First-principles data

When F6HfMg (Fm-3m, #225) is calculated with HSE06, the calculated Eg is 9.73 eV. When CoCuP2S6 (P-31c, #163) is calculated with HSE06, the calculated Eg is 1.42 eV. When Na2BiO2Cl (P2/c) is calculated with HSE06+D3, the calculated Eg is 2.60 eV. When BiCdIO2 (C2/m, #12) is calculated with HSE06, the calculated Eg is 3.46 eV. As measured, BiCdIO2 (alloy, I4/mmm) has a band gap of 2.52 eV (nanostructure, optical absorption edge). We ran r2SCAN on Ga5IrMn2Ni2 (P4/mmm, #123) and found that its calculated Eg is 0.00 eV. We ran PBE on O6V2Zn (I4/mmm, #139) and found that its calculated Eg is 2.74 eV. In the lab, O6V2Zn (C2/m) shows a band gap of 2.09 eV (powder, diffuse reflectance). We ran HSE06 on InAl3Se6 (Pc) and found that its calculated Eg is 2.37 eV. When CuO3Ti (Cc, #9) is calculated with r2SCANh, the calculated Eg is 2.38 eV. We ran DD-r2SCANH with spin-orbit coupling on CsLuMo2O8 (P-3m1, #164) and found that its calculated Eg is 7.81 eV. We ran r2SCAN on Al7La3SiSr (R3m, #160) and found that its calculated Eg is 0.00 eV. We ran HSE06 on BaBiCsO6Th (F-43m, #216) and found that its calculated Eg is 3.16 eV. When Cs4Au2(CN)Cl (R3m) is calculated with r2SCAN+rVV10, the calculated Eg is 3.60 eV. When Ge2MgSe3 (P-3m1, #164) is calculated with r2SCAN, the calculated Eg is 0.70 eV. We ran HSE06 on Ga2MnN5Zn2 (P1, #1) and found that its calculated Eg is 2.21 eV. When AlGeW8 (P4mm, #99) is calculated with PBE, the calculated Eg is 0.00 eV. We ran HSE06 on H4Sn (I4_1/a, #88) and found that its calculated Eg is 6.27 eV.